DFT results

## KLaHf2O6 (space group P4/mmm)
DFT-PBEsol results
remark: without LO-TO splitting
highest zone-center phonon: 780 cm-1

## SrBe2P2 (space group I4/mmm)
SOGGA11 results
elastic constant C13: 31.51 GPa
elastic constant C33: 112.7 GPa
elastic constant C44: 25.60 GPa
Poisson's ratio (Hill average): 0.258
longitudinal speed of sound in a polycrystal: 5.971 km/s
transverse speed of sound in a polycrystal: 3.409 km/s

## RbOsF6 (space group R-3m)
RS-DDH results
computed band gap: 6.42 eV

## NaHgSbO4 (space group I-4)
DFT-PBEsol results
remark: without LO-TO splitting
highest zone-center phonon: 693 cm-1

## TaRh2Al (space group I4/mmm)
MACE-MPA-0 (machine-learned potential) results
formation energy: -0.77 eV/atom

## ordered Zr0.75Ti0.25N (space group Pmm2)
DFT-PBEsol results
density of states within about 0.2 eV of the Fermi level: 0.279 states/eV per atom

## ordered Na0.5Li0.5O (space group P-6m2)
TPSS results
formation energy: -1.06 eV/atom

## CdIn4Sb4Se (space group R3m)
optB88-vdW results
remark: doubtful: it includes the strain energy of another functional's geometry
formation energy: -0.17 eV/atom

## Zn3Te2Se (space group Immm)
SevenNet-l3i5 (machine-learned potential) results
bulk modulus: 57 GPa

## CaPd3Au2 (space group P6/mmm)
DFT-r2SCAN results
formation energy: -0.49 eV/atom

## BiNbO4 (space group Cm)
DFT-r2SCAN results
electron effective mass: 0.84 m_e

## HgIn2Se4 (space group P-42m)
DFT-r2SCAN results
computed band gap: 1.04 eV
expt.: HgIn2Se4 (I-4): band gap 1.58 eV (experimental column of Table 2)